GGA-PBEsol run on ilmenite SnCdO3 finished: elastic constant C44 = 31.37 GPa, Γ-point frequency of the computational cell's topmost phonon branch = 595.9 cm⁻¹, Poisson's ratio (Hill) = 0.358, longitudinal wave velocity of the polycrystalline aggregate = 5.373 km s⁻¹, transverse wave speed cT in a polycrystalline solid = 2.529 km s⁻¹, Debye temperature from elastic wave velocities = 359.8 K [expt.: SnCdO3 (perovskite structure, Pnma): longitudinal speed of sound 6.33 km/s (polycrystal), transverse speed of sound 3.38 km/s (polycrystal)]
PET-OMat-S+D3(BJ) (machine-learned potential) run on rocksalt BaTe finished: atomic volume = 43 Å³/atom [expt.: volume 42.62 Å³/atom (diffraction)]
GGA-PBEsol run on zinc-blende CdTe (F-43m) finished: lattice parameter a = 6.493 angstrom, crystallographic density Dx = 5.824 g/cm3, mean nearest-neighbour (NN) spacing = 2.812 angstrom, shortest Te–neighbor distance in the first coordination shell = 2.812 angstrom, longest Te–neighbour distance in the first coordination sphere = 2.812 angstrom [expt.: a = 6.48 Å (β, cubic), density 5.849 g/cm³]
DFT-LDA run on MoRuTi2 (P4/mmm, tetragonal) finished: atomic volume = 14 Å³/atom
GGA-PBEsol run on AlCuIr2 (P4/mmm, tetragonal) finished: elastic constant C13 = 212.4 GPa, elastic constant C33 = 353.3 GPa, elastic constant C44 = 158.4 GPa, Poisson's ratio (Hill) = 0.318, longitudinal wave velocity of the polycrystalline aggregate = 5.148 km s⁻¹, transverse wave speed cT in a polycrystalline solid = 2.659 km s⁻¹
PBEsol on HSE06 bands+SOC run on wurtzite ZnS (P63mc), +0.8% uniaxial strain along [0001] finished: mean mobility of electrons over crystal directions at room temperature = 456.1 cm2/V·s, electron mobility along the stress direction at room temperature = 482.0 cm2/V·s, average μe perpendicular to the stress direction at room temperature = 443.2 cm2/V·s, hole mobility at room temperature averaged over x, y and z = 41.27 cm2/V·s, μp (∥ stress, 300 K) = 30.03 cm2/V·s, mean transverse hole mobility μh (⊥ loading axis, T = 300 K) = 46.88 cm2/V·s [expt.: unstrained ZnS (phase not stated): electron mobility 0.014 m²/(V s) (300 K, highest observed), hole mobility 10 cm²/(V s) (single crystal, 300 K)]
GGA-PBEsol run on hexagonal WC, +2.4% uniaxial strain along [0001], other dimensions held finished: resistivity ρ at 300 K = 12 μΩ-cm [expt.: unstrained WC (P-6m2): resistivity 19.2 μΩ cm (printed as conductivity)]
Tersoff (force field) run on zincblende SiGe (F-43m, cubic), at 1 GPa finished: atomic volume = 21 Å³/atom
GGA-PBEsol run on cubic CdF2 finished: lowest zone-center optical phonon frequency (negative if imaginary) = 218.0 cm⁻¹, direction-averaged lattice contribution to the thermal conductivity at room temperature = 3.775 W/m·K, directionally averaged lattice thermal conductivity at room temperature without isotope scattering = 3.783 W/m·K [expt.: thermal conductivity 4.3 W/(m K) (300 K)]
GGA-PBEsol run on gamma′-Co3Ta finished: atomic volume = 12 Å³/atom [expt.: volume 12.36 Å³/atom (diffraction)]
GGA-PBEsol run on LiHgP (F-43m) finished: longitudinal wave velocity of the polycrystalline aggregate = 3.893 km s⁻¹, transverse wave speed cT in a polycrystalline solid = 2.229 km s⁻¹, Debye temperature from elastic wave velocities = 278.4 K
GGA-PBEsol run on GaCuNi (P3m1, trigonal) finished: lowest zone-center optical phonon frequency (negative if imaginary) = 106.4 cm⁻¹, ab-plane electron-phonon resistivity at room temperature = 9.941 μΩ-cm, c-axis resistivity due to electron-phonon scattering at room temperature = 7.864 μΩ-cm, electron-phonon interaction constant lambda = 0.261, electron mean free path at room temperature = 10.13 nm
GGA-PBEsol run on AgNO3 (R-3c, rhombohedral), on the lattice of NaNO3 (remark: doubtful) finished: CBM effective mass = 2.32 m₀
r²SCAN run on HfZrN2 (P-6m2) finished: lowest zone-center optical phonon frequency (negative if imaginary) = 153.5 cm⁻¹, ab-plane electron-phonon resistivity at room temperature = 37.63 μΩ-cm, c-axis resistivity due to electron-phonon scattering at room temperature = 10.22 μΩ-cm, electron-phonon interaction constant lambda = 0.421, electron mean free path at room temperature = 7.789 nm
GGA-PBEsol run on 2H-SiC (P63mc, hexagonal), +1.6% biaxial strain in the (11-20) plane finished: VRH shear modulus G = 180.1 GPa, VRH Young's modulus = 415.6 GPa, strain energy per atom = 8.702 meV per atom, mean in-plane stress (negative in compression) = 8.492 GPa, Poisson's ratio (Hill) = 0.154 [expt.: unstrained SiC (phase not stated): shear modulus 190 GPa (ceramic), Young's modulus 420 GPa (fibre), Poisson's ratio 0.16 (ceramic, hot-pressed)]
GGA-PBEsol run on wurtzite InN (P63mc, hexagonal), at 10 GPa finished: elastic constant C44 = 44.07 GPa, Poisson's ratio (Hill) = 0.376, longitudinal wave velocity of the polycrystalline aggregate = 5.758 km s⁻¹, transverse wave speed cT in a polycrystalline solid = 2.570 km s⁻¹, Debye temperature from elastic wave velocities = 354.4 K [expt.: InN (P63mc): C44 55 GPa (film, grazing-incidence inelastic x-ray scattering); InN (P63mc) at ambient pressure: Debye temperature 660 K (298 K)]
GGA-PBE run on AlZn (Fd-3m, cubic) (remark: doubtful) finished: density of states within about 0.2 eV of the Fermi energy = 0.351 states/eV per atom
GGA-PBE run on CuNi (P4/mmm, tetragonal), on the lattice of IrCu finished: lowest zone-center optical phonon frequency (negative if imaginary) = 161.3 cm⁻¹
PBEsol on HSE06 bands+SOC run on ZnTe (F-43m, cubic), -1.2% biaxial strain in the (001) plane finished: mean mobility of electrons over crystal directions at room temperature = 1459 cm2/V·s, average electron mobility in the strained plane at room temperature = 1462 cm2/V·s, electron drift mobility at room temperature, perpendicular to the strain plane = 1454 cm2/V·s, hole mobility at room temperature averaged over x, y and z = 219.6 cm2/V·s, in-plane averaged hole mobility μh (strained plane, T = 300 K) = 241.0 cm2/V·s, hole mobility μh normal to the plane of strain at room temperature = 176.7 cm2/V·s [expt.: ZnTe (F-43m): hole mobility 0.01 m²/(V s) (300 K, p-type); unstrained ZnTe (sphalerite, F-43m): electron mobility 340 cm²/(V s) (298 K)]
GGA-PBEsol run on Si2GeSn (P-4m2, tetragonal), +1% biaxial strain in the (001) plane (remark: doubtful: the gap is so narrow that the bands may be crossed or inverted) finished: theoretical E_gap = 0.1 eV
GW (G0W0 from PBE) run on rock-salt CaS (Fm-3m) finished: theoretical lowest direct band-gap energy E_dir = 4.991 eV [expt.: smallest direct gap 5.34 eV]
PBEsol on HSE06 bands+SOC run on AlInScN3 (P3m1, trigonal) finished: mean mobility of electrons over crystal directions at room temperature = 179.8 cm2/V·s, in-plane (basal) electron mobility at room temperature = 186.9 cm2/V·s, 300 K electron mobility along the crystallographic c-axis = 165.8 cm2/V·s, hole mobility at room temperature averaged over x, y and z = 82.02 cm2/V·s, hole mobility in the ab plane at room temperature = 44.38 cm2/V·s, mobility of holes in the c direction at room temperature = 157.3 cm2/V·s
r²SCAN run on NbTiC2 (P4/mmm, tetragonal), 1 + 1 superlattice finished: density of states within about 0.4 eV of the Fermi energy = 0.300 states/eV per atom, isotropically averaged Drude plasma energy = 6.046 eV, Drude plasma frequency for light polarized in the basal plane = 6.000 eV, ħω_p,c = 6.137 eV, direction-averaged resistivity scaling figure of merit (ρ0λ) = 9.739 10⁻¹⁶ Ω m², ρ0λ within the basal plane = 9.797 10⁻¹⁶ Ω m²
PET-OMat-S+D3(BJ) (machine-learned potential) run on ZB InP, +1% uniaxial strain along [111] (remark: without LO-TO splitting) finished: highest Γ-point phonon frequency = 295 cm⁻¹ [expt.: unstrained InP (zinc blende (B3), F-43m): highest zone-centre phonon 306.9 cm⁻¹ (confocal micro-Raman)]
GGA-PBEsol run on KICl2 (R-3m, rhombohedral) finished: atomic volume = 31 Å³/atom [expt.: KICl2 (P21/c): volume 33.47 Å³/atom (diffraction)]
GGA-PBEsol run on Ba2Si (Pnma, orthorhombic) finished: compression modulus = 26 GPa
GGA-PBEsol run on PtCd (P-6m2, hexagonal) finished: atomic volume = 17 Å³/atom
HSE run on B1 BaS, +2.4% biaxial strain in the (001) plane, other dimensions held finished: theoretical lowest direct band-gap energy E_dir = 3.350 eV [expt.: unstrained BaS (NaCl type, Fm-3m): smallest direct gap 3.94 eV (single crystal, 2 K, direct gap at X point)]
PBE+D3 run on LiBC (P63/mmc), at 3 GPa finished: atomic volume = 7 Å³/atom
revPBE run on A15 Nb3Ga (Pm-3n) finished: density of states within about 0.2 eV of the Fermi energy = 1.533 states/eV per atom
GGA-PBEsol run on willemite-II Si3N4 (I-43d) (remark: without LO-TO splitting) finished: highest Γ-point phonon frequency = 921 cm⁻¹ [expt.: Si3N4 (P63/m): highest zone-centre phonon 1047 cm⁻¹ (Raman)]
PET-OMAD-S (machine-learned potential) run on ZnHgSe2 (R3m, rhombohedral) (remark: without LO-TO splitting) finished: highest Γ-point phonon frequency = 208 cm⁻¹